[HSE06] calcium ferrite-type In₂O₄Sr: computed least direct gap = 3.57 eV, computed band gap with spin-orbit coupling = 3.51 eV, density = 6.83 g/cm³, energy above competing phases = -46 meV/atom; vs measured: band gap = 3.67 eV (orthorhombic, powder, diffuse reflectance), band gap = 3.8 eV (orthorhombic, powder, UV-vis diffuse reflectance)